Simulation summary

At the r2SCAN level, Sb2ScAlO6 [R3m] shows a cell parameter a of 5.612 angstrom, a unit-cell edge length c of 14.33 angstrom, a mass density of 5.246 g/cc, a nearest-neighbor distance averaged over all atoms of 1.955 angstrom, a minimum distance from Sc to its nearest neighbors of 1.999 angstrom and a first-shell Sc bond distance (max.) of 2.251 angstrom.
At the rVV10 level, Mn1 O4 Pt1 [P-1] shows a cell parameter a of 3.040 angstrom, a b-axis length of 5.234 angstrom, a unit-cell edge length c of 5.254 angstrom, a mass density of 7.614 g/cc and a nearest-neighbor distance averaged over all atoms of 1.959 angstrom.
According to r2SCAN, Ca3 O1 Si1 [Imma] has a cell parameter a of 6.636 angstrom, a b-axis length of 9.387 angstrom, a unit-cell edge length c of 6.658 angstrom, a mass density of 2.631 g/cc, a nearest-neighbor distance averaged over all atoms of 2.505 angstrom and a minimum distance from Ca to its nearest neighbors of 2.356 angstrom. Experimentally, it has a = 6.67, b = 9.43, c = 6.67 Å (powder X-ray diffraction, on the paper's own axes).
At the r2SCAN level, Co1 Ge2 [Cmce] shows a cell parameter a of 10.79 angstrom, a b-axis length of 5.603 angstrom, a unit-cell edge length c of 5.606 angstrom, a mass density of 8.003 g/cc, a nearest-neighbor distance averaged over all atoms of 2.447 angstrom and a minimum distance from Co to its nearest neighbors of 2.441 angstrom. Measurements on Co1 Ge2 (face-centered orthorhombic) find a density of 7.5 g/cm³.
According to r2SCAN, Na2 Rb1 Se4 Ta1 [I-42m] (2 GPa) has a cell parameter a of 7.419 angstrom, a unit-cell edge length c of 8.489 angstrom, a mass density of 4.465 g/cc, a nearest-neighbor distance averaged over all atoms of 2.638 angstrom, a minimum distance from Na to its nearest neighbors of 2.813 angstrom and a first-shell Na bond distance (max.) of 2.813 angstrom.
According to PBEsol, antifluorite Li2Te [Fm-3m] has a cell parameter a of 6.446 angstrom, a mass density of 3.508 g/cc, a nearest-neighbor distance averaged over all atoms of 2.791 angstrom and a mean Li–neighbor distance (4 nearest neighbors) of 2.791 angstrom. Experimentally, Li2Te (Fm-3m) has a = 6.51 Å (cF12) and a density of 3.39 g/cm³ (fluorite, X-ray).
At the r2SCAN level, Au1 Sr2 [P-3m1] shows a cell parameter a of 4.547 angstrom, a unit-cell edge length c of 7.093 angstrom, a mass density of 4.867 g/cc, a nearest-neighbor distance averaged over all atoms of 3.120 angstrom and a mean Sr–neighbor distance (3 nearest neighbors) of 3.120 angstrom.
At the r2SCAN level, MnSb2O6 [P-31m] shows a cell parameter a of 5.216 angstrom, a unit-cell edge length c of 4.639 angstrom, a mass density of 5.992 g/cc, a nearest-neighbor distance averaged over all atoms of 2.022 angstrom and a mean Sb–neighbor distance (6 nearest neighbors) of 1.994 angstrom. In the lab, MnSb2O6 (P-31m) shows a = 5.207, c = 4.663 Å (298 K, diffraction).